Computed values

MgCd4O5 (space group C2/m)
functional: DFT-r2SCAN
total magnetic moment per atom: 0.00 Bohr magnetons per atom

Sr9B8O7N12 (space group Pm)
functional: r²SCAN+rVV10
shear modulus: 36 GPa
elastic modulus: 92 GPa

N2O3 (nitrous anhydride) (space group P2_12_12_1), substitutional fluorine on the oxygen site (F_O)
functional: the study of a defect (r²SCAN+rVV10, against HSE06's band edges)
E_f(defect) at EF = (EV + EC)/2 for the most favorable chemical potentials: 0.70 eV

W2SeS3 (space group P6_3/mmc)
functional: DFT-r2SCAN
average volume per atom: 19.8 Å³/atom

Nb2ZnN (space group Cmcm), (130) surface plane
functional: DFT-r2SCAN
specific surface energy: 1.92 J m⁻²

PbBiAlTiO6 (space group R3m)
functional: DFT-r2SCAN
incompressibility: 128 GPa

HfZr3N4 (space group Pm-3m)
functional: DFT-PBEsol
E_f: -1.92 eV per atom

HfZr4Ge3 (space group I4/mcm), (211) surface plane
functional: DFT-r2SCAN
vacuum work function: 3.25 eV

RbScAl4CTeSe5 (space group Cm), (10-1) surface
functional: r²SCAN+rVV10
specific surface energy: 0.74 J m⁻²

Ba2BiAlS5 (space group Pnma)
functional: DFT-HSE06
calculated minimum direct energy gap: 3.41 eV
calculated SOC-corrected band gap: 2.92 eV

FeRuIrGe (space group F-43m), (331) surface
functional: DFT-r2SCAN
specific surface energy: 1.92 J m⁻²

cubic boron arsenide, (110) surface plane
functional: r²SCAN+rVV10
IP: 5.30 eV

Fe7Pd3 (space group P4/mmm)
functional: DFT-r2SCAN
shear modulus: 34 GPa
elastic modulus: 96 GPa
expt.: Fe7Pd3 (alloy, Fm-3m): Young's modulus 72 GPa (295 K, vibrating reed)

K3V2AsO8 (space group P1)
functional: DFT-r2SCAN
average volume per atom: 16.3 Å³/atom

Mg2Fe3RhO8 (space group R-3m)
functional: r²SCAN+U
calculated minimum direct energy gap: 1.45 eV
calculated SOC-corrected band gap: 1.39 eV

Bi17Se4 (space group R-3m)
functional: r²SCAN+D4
shear modulus: 13 GPa
elastic modulus: 34 GPa

BiInO2(OH)2 (space group Cm)
functional: r²SCAN+rVV10
incompressibility: 85 GPa

Ba2MoO4 (space group I4/mmm), (001) surface
functional: DFT-r2SCAN
adsorption energy of the undissociated H2 molecule with the r²SCAN meta-GGA: -0.10 eV

ScCo2 (space group Fd-3m), (210) surface plane
functional: DFT-r2SCAN
vacuum work function: 3.76 eV

Sc2C (discandium carbide) (space group P-3m1), (0001) surface plane
functional: DFT-r2SCAN
specific surface energy: 0.97 J m⁻²

Fe5GaAl2 (space group I4/mmm)
functional: DFT-r2SCAN
spontaneous magnetization: 1.40 T
magnitude of the spin polarisation of the Fermi-level density of states: 44 %

Li2RuAl (space group Fm-3m)
functional: DFT-r2SCAN
average volume per atom: 12.5 Å³/atom

Li8Sr3Ca3Si4N12 (space group P2)
functional: PBEsol ΔSCF, scaled to measurement
estimated E_abs (Ce³⁺, lowest 4f→5d): 2.37 eV

CsMgAlTe3 (space group C2/c), substitutional lithium on the magnesium site (Li_Mg)
functional: the study of a defect (r²SCAN+rVV10, against HSE06's band edges, with one trapped carrier's self-interaction removed)
E_f(defect) at EF = (EV + EC)/2 for the most favorable chemical potentials: 0.21 eV